Computed values

Within PBE, tetragonal Sr₂TiSnO₆ (I4/m, tetragonal) (+3% uniaxial strain parallel to [001]) is found to have a volume of 13.1 Å³/atom.
Within PBE, trigonal PtNi₂Si₆ (P3̄m1, trigonal) is found to have a density of 6.123 g/cm³, a mean distance to the nearest neighbour of 2.363 Å, a lattice constant a of 3.941 Å, a lattice constant c of 9.697 Å and a mean distance from the Pt site to its 8 nearest neighbours of 2.489 Å.
hexagonal AlBN₂ (P6̄m2, hexagonal) was studied in MACE-MPA-0+D3(BJ) (machine-learned potential), where its volume equals 11.3 Å³/atom.
cubic Ir₃Ga (Pm3̄m, cubic) was studied in rev-vdW-DF2, where its bulk modulus equals 284 GPa.
tetragonal Cd₃Al (P4/mmm, tetragonal) (lattice fixed to that of Ga₃Al) was studied in PET-OMAD-S (machine-learned potential) (remark: without LO-TO splitting), where its highest zone-center phonon frequency equals 270 cm-1.
tetragonal LiFeSb (P4/nmm, tetragonal) was studied in r2SCAN, where its density of states within about 0.2 eV of the Fermi level equals 0.468 states/eV per atom, its spin polarisation near the Fermi level equals -31.15 % and its largest spin moment on one atom equals 2.896 μB.
Within CHGNet 0.3.0 (machine-learned potential), half-Heusler ScNiBi (F4̄3m, cubic) is found to have a shear modulus (Hill average) of 13.42 GPa, a Young's modulus (Hill average) of 38.36 GPa, an elastic constant C11 of 114.5 GPa, an elastic constant C12 of 77.86 GPa, an elastic constant C44 of 10.88 GPa and a Poisson's ratio (Hill average) of 0.429.
Within PET-OMat-S (machine-learned potential), rhombohedral HfTiC₂ (R3̄m, rhombohedral) (-0.75% (0001) biaxial strain) is found to have an energy relative to the unstrained cell of 1.939 meV/atom and a mean in-plane stress, positive in tension of -3.666 GPa.
nevskite (BiSe) (P-3m1) (-2.4% biaxial strain in the (0001) plane) was studied in PBE+D3(BJ), where its lattice constant a equals 4.119 Å, its lattice constant c equals 23.27 Å, its density equals 8.392 g/cm³, its mean distance to the nearest neighbour equals 2.916 Å, its shortest distance from Bi to its first shell of neighbours equals 2.849 Å and its longest distance from Bi to its first shell of neighbours equals 3.417 Å. As measured, unstrained BiSe (P-3m1) has a = 4.15, c = 22.84 Å (X-ray diffraction). As measured, unstrained BiSe (nevskite, P-3m1) has a density of 8.31 g/cm³.
monoclinic W₃MoSe₂Te₆ (Pm, monoclinic) was studied in SCAN, where its density of states within about 0.4 eV of the Fermi level equals 0.223 states/eV per atom.
trigonal NbSn₂S₃Se₃ (P3m1, trigonal) (pressure: 0.5 GPa) was studied in rev-vdW-DF2, where its volume equals 22.7 Å³/atom.
rhombohedral ScBN₂ (R3̄m, rhombohedral) was studied in SevenNet-0 (machine-learned potential) (remark: doubtful: the cell is unstable against strain in DFT), where its elastic constant C11 equals -217.9 GPa, its elastic constant C12 equals 919.5 GPa, its elastic constant C13 equals 153.3 GPa, its elastic constant C33 equals 601.8 GPa and its elastic constant C44 equals -25.13 GPa.